Computed values

Crystal & Symmetry & System & Theory & Remark & Result & measured \\
\hline
Cr$_{5}$Ir & P4/mmm & -3% isotropic strain within the (100) plane & DFT (r2SCAN) & doubtful & density of states within about 0.2 eV of the Fermi level 0.726 states/eV per atom; spin polarisation near the Fermi level 85.94 %; largest spin moment on one atom 2.747 μB; energy relative to the unstrained cell 21.50 meV/atom; mean in-plane stress, positive in tension -8.319 GPa & - \\
Al$_{3}$NbRu$_{3}$Ti & Pmm2 & - & DFT-PBEsol & - & density of states within about 0.2 eV of the Fermi level 0.735 states/eV per atom & - \\
MnPd2In & Fm-3m & +2% biaxial strain in the (001) plane & HISS & - & density of states within about 0.2 eV of the Fermi level 0.322 states/eV per atom; spin polarisation near the Fermi level -17.64 %; largest spin moment on one atom 4.564 μB & unstrained MnPd2In (Fm-3m): ordered moment = 4.3 μB (powder, for Mn, neutron diffraction) \\
ZrPdAuIn & F-43m & - & WC & - & density of states within about 0.2 eV of the Fermi level 0.449 states/eV per atom; mean Fermi velocity 5.763 10⁵ m/s & - \\